Computed values

Formula	Symmetry	experiment	Theory	Result
Zr3Zn2	P42/mnm	density 6.62 g/cm³ (single crystal, X-ray density)	GGA-PBE	mass density 6.83 g/cm³; decomposition energy ΔE$_d$ (compound minus competing phases) 36 meV atom⁻¹; cohesive energy 4.35 eV atom⁻¹; Fermi-level density of states 1.54 per eV per atom
rock-salt LaO	Fm-3m	-	r2SCAN meta-GGA	magnetization M 0.00 Bohr magnetons per atom
rhombohedral Ba2 Co1 La2 O12 Te2	R$\bar{3}$, No. 148	-	r²SCAN+U	volume per atom 13.8 Å3/atom
tetragonal Au2 Ga2 Y1	I4/mmm, No. 139	-	r2SCAN meta-GGA	volume per atom 19.6 Å3/atom
PtAuZn2	P4/mmm	-	GGA-PBE	shear modulus G 31.4 GPa; Young modulus 88 GPa
ScFe4As2	P42/mnm	-	r2SCAN meta-GGA	volume per atom 14.5 Å3/atom
CdI2-type manganese(II) iodide	-	MnI2 (P-3m1): band gap 4.4 eV (film, 1 layer, scanning tunnelling microscopy and spectroscopy)	r2SCAN meta-GGA	theoretical direct band gap 2.60 eV
K2As	Immm	-	HSE06 hybrid DFT	volume per atom 37.4 Å3/atom